Computed values

| Compound | Space group | Theory | Formation energy [eV/atom] | measured |
|---|---|---|---|---|
| Zr3Ti2Sb3As | P63/mcm | r²SCAN | -0.82 | - |
| RbMn₂AlO₆ | Cmcm, No. 63 | r2SCAN+rVV10 | -2.44 | - |
| Tb₂Ir₂Al | Immm, No. 71 | r²SCAN | -1.02 | - |
| TaNiB₂ | Pnma, No. 62 | r²SCAN | -0.67 | - |
| W₂NiB₂ | Immm, No. 71 | PBE | -0.44 | - |
| RbBF₄ | P4̄3m, No. 215 | PBE | -2.98 | RbBF4 (Pnma): formation enthalpy = -1880 kJ/mol (298.15 K, National Bureau of Standards critical evaluation of thermochemical measurements) |
| mixed-valence perovskite CsAuI₃ | - | r²SCAN | -0.84 | - |
| UTiO₄ | C2/c, No. 15 | r²SCAN | -3.48 | - |
| GdRu₆As₄ | P6̄m2, No. 187 | r²SCAN | -0.49 | - |
| Co₂(TeO₃)Cl₂ | P2₁/m, No. 11 | r2SCAN+U+rVV10 | -1.18 | - |
| PtBeSi | F4̄3m, No. 216 | r²SCAN | -0.51 | - |
| BiBO₃ | R3m, No. 160 | r²SCAN | -1.94 | - |
| CaSi3 | I4/mmm | r²SCAN | -0.16 | - |
| NaNb3O8 | C2/c | r²SCAN | -2.85 | - |
| K3BiBr3Cl3 | Pc | r2SCAN+rVV10 | -1.72 | - |
| BeF2 | P63/mmc | r²SCAN | -3.48 | BeF2 (phase not stated): formation enthalpy = -1026.8 kJ/mol (298 K) |
| Li2B2S5 | Cmcm | r²SCAN | -0.82 | - |
| LiMgPdSn-type MnFeCoGe | - | PBE | -0.15 | - |
| KTiTaO₅ | P2₁/m, No. 11 | r2SCAN+U | -3.05 | - |
| AgCuSiS₃ | P2₁, No. 4 | r2SCANh | -0.54 | - |
| Mn₂Cr₄TeSe₇ | R3m, No. 160 | r²SCAN | -0.84 | - |
| Mn₂SiO₅ | C2/c, No. 15 | r²SCAN | -2.38 | - |
| CoMnO(AsO₄) | C2/c, No. 15 | r²SCAN | -1.54 | - |
| BaLu₃ZrN₅ | P2₁/m, No. 11 | r²SCAN | -1.77 | - |